Simulation summary

| crystal | space group | functional | bulk modulus B0 [GPa] | measured |
|---|---|---|---|---|
| beryllium sulfide (BeS) | P42/mnm, No. 136 | DFT-LDA | 94 | BeS (F-43m): bulk modulus 105 GPa |
| BaCd2PtSi | I4mm | GGA-PBEsol | 70 | - |